{"formula": "BiO₆Sr₃", "sg": "R3̄", "xc": "r²SCAN", "remark": "with most of the surface rearranged", "equilibrium crystal shape (ECS) elongation": 1, "Wulff shape flatness": 1.01, "dominant facet family's share of the equilibrium crystal shape (ECS) area [%]": 37, "average surface energy γ_avg of the Wulff particle [J/m²]": 0.547, "formation energy of a 5-nanometer particle [eV per atom]": -2.103, "sphericity (Wulff construction)": 0.94}
{"formula": "BiMoO₄", "sg": "Cmcm", "xc": "r²SCAN (on a learned potential's structures, which DFT didn't relax again where its forces were small, with any size correction from that potential's own relaxations)", "V_O hopping barrier E_mig for the easiest percolating pathway [eV]": 0.81}
{"formula": "RbSc₃Te₄", "sg": "P6₃/mmc", "case": "ion: Rb, by: vacancy, directions: 1", "xc": "a learned potential (on structures that it relaxed and DFT didn't)", "diffusion barrier of rubidium vacancies along the easiest route, computed with a machine-learning force field (MLFF) [eV]": 0.26}
{"formula": "Ag₄Cu₈P₃RhS₁₆", "sg": "Cm", "xc": "r²SCAN", "net magnetic moment μ [Bohr magnetons per atom]": 0.0}
{"formula": "Er₃InS₆", "sg": "Cmc2₁", "xc": "r²SCAN", "remark": "4f moments left out", "net magnetic moment μ [Bohr magnetons per atom]": 0.0}
{"formula": "Ni₂SbTe₂", "sg": "P6₃/mmc", "xc": "r²SCAN+rVV10", "calculated VBM–CBM gap [eV]": 0.0}
{"formula": "Co2Nb4Se13", "sg": "C2/m", "xc": "r²SCAN+rVV10", "heat of formation [eV per atom]": -0.7}
{"formula": "Pd5GeSb", "sg": "P63", "xc": "r²SCAN+rVV10", "bulk modulus [GPa]": 156}
{"formula": "bismuth oxyselenide", "sg": "I4/mmm", "xc": "r²SCAN+rVV10", "heat of formation [eV per atom]": -1.1, "experiment": "formation enthalpy = -437.7 kJ/mol (298 K, temperature dependence of measured decomposition pressure)"}
{"formula": "ordered InSb₀.₅P₀.₅", "sg": "I4̄2d", "xc": "HSE06+D3", "cell volume per atom [A^3/atom]": 29}
{"formula": "LiNd₅S₈", "sg": "I4̄", "xc": "HSE", "ρ [g/cm³]": 5.27, "formation energy with respect to competing phases [meV atom⁻¹]": 14}
{"formula": "PdSSn", "sg": "P2₁3", "xc": "the study of doping limits (r²SCAN, against HSE06's band edges)", "n-type doping limit below the CBM [eV]": -2.77, "p-type Fermi level limit above Ev [eV]": -0.18}
{"formula": "tetragonal BaTiO3", "sg": "P4mm", "case": "(210) surface", "xc": "the study of adsorption in HSE06 (starting from r²SCAN's structures)", "hybrid-DFT (HSE06) adsorption energy for *O [eV]": 2.88}
{"formula": "Ca₂Cs₃F₇", "sg": "I4/mmm", "xc": "r²SCAN+rVV10", "ρ [g/cm³]": 4.28, "formation energy with respect to competing phases [meV atom⁻¹]": 0, "E_coh [eV per atom]": 4.73}
{"formula": "Ca₂CdS₄Zn", "sg": "I4̄2m", "xc": "r²SCAN", "electron density-of-states effective mass [m_e]": 0.27, "hole density-of-states effective mass [m_e]": 4.27, "minimum interband spacing to the next-higher band over near-edge electron states [eV]": 1.02, "m*e along the lightest axis [m_e]": 0.26, "heaviest principal electron mass [m_e]": 0.32, "splitting between the spin-up and spin-down conduction band minima [eV]": 0.00}
{"formula": "Mg₂O₁₂Zr₅", "sg": "P1̄", "xc": "r²SCAN", "ρ [g/cm³]": 5.20, "formation energy with respect to competing phases [meV atom⁻¹]": 44, "E_coh [eV per atom]": 7.01}
{"formula": "BeNi₁₅Si₂₄", "sg": "P3m1", "xc": "r²SCAN", "cell volume per atom [A^3/atom]": 13}
{"formula": "Sb₄Sc₅Se", "sg": "R3̄m", "xc": "r²SCAN", "ρ [g/cm³]": 5.38, "formation energy with respect to competing phases [meV atom⁻¹]": 15, "E_coh [eV per atom]": 4.54, "density of states at the Fermi level [per eV per atom]": 0.25}
{"formula": "BaCu₂Pt₃", "sg": "P6/mmm", "case": "(202̄1)-oriented surface", "xc": "r²SCAN", "electron work function [eV]": 3.8}
{"formula": "Ag₁₂In₁₁IrSe₃₆Zn₁₂", "sg": "P1", "xc": "r²SCAN+rVV10", "bulk modulus [GPa]": 57}
{"formula": "BiInSn₂", "sg": "Pmmn", "case": "(1 0 2)-oriented surface", "xc": "r²SCAN+rVV10", "electron work function [eV]": 4.1}
{"formula": "Al₃Fe₈", "sg": "R3̄m", "xc": "GGA-PBEsol", "net magnetic moment μ [Bohr magnetons per atom]": 1.4}
{"formula": "C₂OTh₄", "sg": "C2/m", "case": "(2 0 1)-oriented surface", "xc": "the study of adsorption in HSE06 (starting from r²SCAN's structures)", "hybrid-DFT (HSE06) adsorption energy for *H [eV]": -1.25}
{"formula": "C₆TaZr₅", "sg": "C2/m", "xc": "r²SCAN+rVV10", "equilibrium crystal shape (ECS) elongation": 1, "Wulff shape flatness": 1, "dominant facet family's share of the equilibrium crystal shape (ECS) area [%]": 67, "average surface energy γ_avg of the Wulff particle [J/m²]": 1.92, "formation energy of a 5-nanometer particle [eV per atom]": -0.784, "sphericity (Wulff construction)": 0.81}